Calculated properties

We ran DFT-LDA on Ga2Al2N3Sb (Cmm2) and found that its V/N is 14.2 Å^3/atom.
Experimentally, unstrained TaRh3 (Pm-3m) has a volume of 14.38 Å³/atom (diffraction). We ran hybrid DFT (HSE06) on L12 TaRh3 (under uniaxial strain of -1.2% in the [110] direction) and found that its V/N is 14.2 Å^3/atom.
In experiments on VSi2 (P6222), the volume is 12.82 Å³/atom (diffraction). When C40 VSi2 (P6222) is calculated with hybrid DFT (HSE06), the V/N is 12.4 Å^3/atom.
As measured, Pt3In (Pm-3m) has a volume of 15.86 Å³/atom (diffraction). We ran BEEF-vdW on Pt3In (Cmmm, no. 65) and found that its V/N is 17.1 Å^3/atom.
When TiAs (P63/mmc) (+3% uniaxial strain along [11-20]) is calculated with SevenNet-l3i5 (machine-learned potential), the V/N is 17.6 Å^3/atom.
When Zn2SnSiAs4 (I-42m) (at 1.5 GPa) is calculated with DFT-LDA, the V/N is 22.0 Å^3/atom.
When Ba3SrTaNbO9 (P3m1, no. 156) is calculated with DFT-LDA, the V/N is 14.9 Å^3/atom.
We ran MACE-MPA-0 (machine-learned potential) on Ti6Nb3Ni2Pd (Cmmm) and found that its V/N is 16.0 Å^3/atom.